Calculated properties

Calculations on anti-NiAs-type NbN with PBEsol yield a V/N of 11 Å³ per atom. When it is measured, the volume is 10.55 Å³/atom (diffraction). With r²SCAN+D3(BJ), we obtain for Y6Au5Sn in Cmmm a V/N of 23 Å³ per atom. With BEEF-vdW, we obtain for InSe2 in C2/m a V/N of 29 Å³ per atom. Calculations on HfSnSe2Te2 in C2/m with r²SCAN-L (remark: doubtful: it relaxed to a cell whose proportions differ from the given one's by over 8%) yield a V/N of 31 Å³ per atom. Calculations on CaAgAl3 in I4mm with r²SCAN yield a V/N of 20 Å³ per atom. With r²SCAN+rVV10, we obtain for GeAs2Te4 in Cm a V/N of 28 Å³ per atom. With r²SCAN, we obtain for Ti2PtSiGe in Pmc21 a V/N of 15 Å³ per atom. With mBEEF, we obtain for CsSrCl3 in P4/mbm a V/N of 37 Å³ per atom. Calculations on Fe3CoPtNi in P4mm with PBEsol yield a V/N of 12 Å³ per atom. Calculations on In3Ga3SeTe5 in Cm with rVV10 yield a V/N of 33 Å³ per atom. With r²SCAN, we obtain for BaGa4 in I4/mmm a V/N of 22 Å³ per atom. In the lab, it shows a volume of 22.48 Å³/atom (diffraction). With PBEsol, we obtain for LaCu2As2 in Fmmm a V/N of 18 Å³ per atom. Calculations on BaPtIn3 in I4mm with r²SCAN yield a V/N of 27 Å³ per atom. With PBEsol, we obtain for AuInBi in P3m1 a V/N of 26 Å³ per atom. With r²SCAN, we obtain for RuBiO4 in P21/c a V/N of 12 Å³ per atom. With r²SCAN+SOC, we obtain for LaCuIrGe2 in I-4m2 a V/N of 19 Å³ per atom.